First-principles data

Ga2LaPt2Y in P-3m1 by r2SCAN => modulus of elasticity in shear 28.6 GPa, modulus of elasticity in tension 78.5 GPa, lateral contraction ratio ν 0.37, density 9.87 g/cm^3, modulus of hydrostatic compression 92.5 GPa, elastic anisotropy (universal index) 0.65
AuMg4Sn in R-3m by r2SCAN => modulus of elasticity in shear 21.6 GPa, modulus of elasticity in tension 56.8 GPa, lateral contraction ratio ν 0.32, density 4.81 g/cm^3, modulus of hydrostatic compression 51.4 GPa, elastic anisotropy (universal index) 0.16
CGaTi3 in P4/mbm by r2SCAN => modulus of elasticity in shear 99.8 GPa, modulus of elasticity in tension 249 GPa, lateral contraction ratio ν 0.25, density 5.26 g/cm^3, modulus of hydrostatic compression 165 GPa, elastic anisotropy (universal index) 0.17
Cu2HgS3SiTe in Cm by r2SCAN => modulus of elasticity in shear 26.7 GPa, modulus of elasticity in tension 71.0 GPa, lateral contraction ratio ν 0.33, density 5.66 g/cm^3, modulus of hydrostatic compression 68.6 GPa, elastic anisotropy (universal index) 0.97
B6GdNi12 in R-3m by r2SCAN => modulus of elasticity in shear 107 GPa, modulus of elasticity in tension 274 GPa, lateral contraction ratio ν 0.29, density 8.18 g/cm^3, modulus of hydrostatic compression 213 GPa, elastic anisotropy (universal index) 0.16
C20H28N2O4 in P-1 by r²SCAN+rVV10 => modulus of elasticity in shear 5.8 GPa, modulus of elasticity in tension 15.7 GPa, lateral contraction ratio ν 0.36, density 1.34 g/cm^3, modulus of hydrostatic compression 16.0 GPa, elastic anisotropy (universal index) 7.2
CrFePd6 in P4/mmm by r2SCAN => modulus of elasticity in shear 62.5 GPa, modulus of elasticity in tension 167 GPa, lateral contraction ratio ν 0.34, density 10.6 g/cm^3, modulus of hydrostatic compression 173 GPa, elastic anisotropy (universal index) 1.3
CdSn2F6·6H2O in P-1 by r²SCAN+rVV10 => modulus of elasticity in shear 5.4 GPa, modulus of elasticity in tension 14.6 GPa, lateral contraction ratio ν 0.35, density 3.19 g/cm^3, modulus of hydrostatic compression 15.4 GPa, elastic anisotropy (universal index) 2.8
Cr5Se8 in C2/m by r2SCAN => modulus of elasticity in shear 24.9 GPa, modulus of elasticity in tension 62.4 GPa, lateral contraction ratio ν 0.25, density 4.96 g/cm^3, modulus of hydrostatic compression 40.4 GPa, elastic anisotropy (universal index) 0.42
FO2V in Pnma by r²SCAN+rVV10 => modulus of elasticity in shear 31.0 GPa, modulus of elasticity in tension 73.0 GPa, lateral contraction ratio ν 0.18, density 3.60 g/cm^3, modulus of hydrostatic compression 27.5 GPa, elastic anisotropy (universal index) 2.3
FeO6TaTi in P4_2nm by r²SCAN+U => modulus of elasticity in shear 109 GPa, modulus of elasticity in tension 281 GPa, lateral contraction ratio ν 0.29, density 6.44 g/cm^3, modulus of hydrostatic compression 224 GPa, elastic anisotropy (universal index) 1.3
AuRuY4 in C2/c by r2SCAN => modulus of elasticity in shear 24.5 GPa, modulus of elasticity in tension 64.8 GPa, lateral contraction ratio ν 0.32, density 6.92 g/cm^3, modulus of hydrostatic compression 59.3 GPa, elastic anisotropy (universal index) 0.27
WC-type TeZr by r2SCAN => modulus of elasticity in shear 58.8 GPa, modulus of elasticity in tension 147 GPa, lateral contraction ratio ν 0.25, density 7.49 g/cm^3, modulus of hydrostatic compression 97.5 GPa, elastic anisotropy (universal index) 1.3
La2Co3NiP4 in P-4m2 by r2SCAN => modulus of elasticity in shear 87.0 GPa, modulus of elasticity in tension 217 GPa, lateral contraction ratio ν 0.25, density 6.97 g/cm^3, modulus of hydrostatic compression 143 GPa, elastic anisotropy (universal index) 0.23
CoLa6Sn2 in Fm-3m by r2SCAN => modulus of elasticity in shear 23.4 GPa, modulus of elasticity in tension 58.9 GPa, lateral contraction ratio ν 0.26, density 6.73 g/cm^3, modulus of hydrostatic compression 40.5 GPa, elastic anisotropy (universal index) 0.73
Ti2Ni2AlSb in I-42d by r2SCAN => modulus of elasticity in shear 83.4 GPa, modulus of elasticity in tension 209 GPa, lateral contraction ratio ν 0.25, density 6.17 g/cm^3, modulus of hydrostatic compression 139 GPa, elastic anisotropy (universal index) 0.00
HfP2Sc in I4_1/amd by r2SCAN => modulus of elasticity in shear 84.2 GPa, modulus of elasticity in tension 207 GPa, lateral contraction ratio ν 0.23, density 6.51 g/cm^3, modulus of hydrostatic compression 127 GPa, elastic anisotropy (universal index) 0.67
Au6HfTi in Pmm2 by r2SCAN => modulus of elasticity in shear 52.6 GPa, modulus of elasticity in tension 143 GPa, lateral contraction ratio ν 0.36, density 16.7 g/cm^3, modulus of hydrostatic compression 164 GPa, elastic anisotropy (universal index) 0.38
CuNi3S8 in R-3 by r2SCAN => modulus of elasticity in shear 62.3 GPa, modulus of elasticity in tension 153 GPa, lateral contraction ratio ν 0.22, density 4.44 g/cm^3, modulus of hydrostatic compression 92.2 GPa, elastic anisotropy (universal index) 0.01
GaNi4Y in Cmmm by r2SCAN => modulus of elasticity in shear 71.6 GPa, modulus of elasticity in tension 186 GPa, lateral contraction ratio ν 0.30, density 7.90 g/cm^3, modulus of hydrostatic compression 155 GPa, elastic anisotropy (universal index) 0.21
CaCuGe in Pnma by r2SCAN => modulus of elasticity in shear 45.8 GPa, modulus of elasticity in tension 112 GPa, lateral contraction ratio ν 0.23, density 5.13 g/cm^3, modulus of hydrostatic compression 67.0 GPa, elastic anisotropy (universal index) 0.31
As4SSn5 in I4/mmm by r2SCAN => modulus of elasticity in shear 36.2 GPa, modulus of elasticity in tension 92.3 GPa, lateral contraction ratio ν 0.27, density 6.44 g/cm^3, modulus of hydrostatic compression 68.3 GPa, elastic anisotropy (universal index) 0.68
AlGa2La in C2/m by r2SCAN => modulus of elasticity in shear 56.1 GPa, modulus of elasticity in tension 135 GPa, lateral contraction ratio ν 0.20, density 5.83 g/cm^3, modulus of hydrostatic compression 75.7 GPa, elastic anisotropy (universal index) 0.34
GeN3Sr3 in R-3 by r2SCAN => modulus of elasticity in shear 42.3 GPa, modulus of elasticity in tension 106 GPa, lateral contraction ratio ν 0.25, density 4.73 g/cm^3, modulus of hydrostatic compression 69.4 GPa, elastic anisotropy (universal index) 0.16
Ca2Pd5Zn4 in Fmmm by r2SCAN => modulus of elasticity in shear 32.0 GPa, modulus of elasticity in tension 85.6 GPa, lateral contraction ratio ν 0.34, density 7.09 g/cm^3, modulus of hydrostatic compression 86.5 GPa, elastic anisotropy (universal index) 0.26
Ga2SeTe2 in Cc by r²SCAN+rVV10 => modulus of elasticity in shear 20.1 GPa, modulus of elasticity in tension 49.3 GPa, lateral contraction ratio ν 0.23, density 5.33 g/cm^3, modulus of hydrostatic compression 29.8 GPa, elastic anisotropy (universal index) 0.42 [experimental value: Ga2SeTe2 (defect zincblende, periodic 2D vacancy structures, F-43m): bulk modulus 45 GPa (powder, 300 K, high-pressure X-ray diffraction in diamond anvil cell)]
GaRh2SiSr in P4/nmm by r2SCAN => modulus of elasticity in shear 49.3 GPa, modulus of elasticity in tension 130 GPa, lateral contraction ratio ν 0.32, density 7.20 g/cm^3, modulus of hydrostatic compression 124 GPa, elastic anisotropy (universal index) 0.20
Br6MoTl2 in I4/m by r²SCAN+U+rVV10 => modulus of elasticity in shear 7.2 GPa, modulus of elasticity in tension 19.4 GPa, lateral contraction ratio ν 0.35, density 6.00 g/cm^3, modulus of hydrostatic compression 22.1 GPa, elastic anisotropy (universal index) 1.8
CaGa4Mg in P-6m2 by r2SCAN => modulus of elasticity in shear 35.0 GPa, modulus of elasticity in tension 87.4 GPa, lateral contraction ratio ν 0.25, density 4.86 g/cm^3, modulus of hydrostatic compression 56.7 GPa, elastic anisotropy (universal index) 0.32
Cd4MgO5 in I4/m by r2SCAN => modulus of elasticity in shear 60.0 GPa, modulus of elasticity in tension 159 GPa, lateral contraction ratio ν 0.32, density 7.44 g/cm^3, modulus of hydrostatic compression 149 GPa, elastic anisotropy (universal index) 0.03
rock-salt HgTe in Fm-3m by r²SCAN+rVV10 => modulus of elasticity in shear 19.2 GPa, modulus of elasticity in tension 51.9 GPa, lateral contraction ratio ν 0.35, density 9.87 g/cm^3, modulus of hydrostatic compression 58.6 GPa, elastic anisotropy (universal index) 0.18 [experimental value: HgTe (F-43m): shear modulus 14.7 GPa, Young's modulus 39.4 GPa (290 K, Hill average from single-crystal stiffnesses), Poisson's ratio 0.344 (isotropic average of measured elastic constants), bulk modulus 42.3 GPa; HgTe (zincblende, F-43m): density 8.12 g/cm³ (300 K)]
La2MgNSn in P4/mmm by r2SCAN => modulus of elasticity in shear 46.7 GPa, modulus of elasticity in tension 116 GPa, lateral contraction ratio ν 0.24, density 6.06 g/cm^3, modulus of hydrostatic compression 73.9 GPa, elastic anisotropy (universal index) 0.71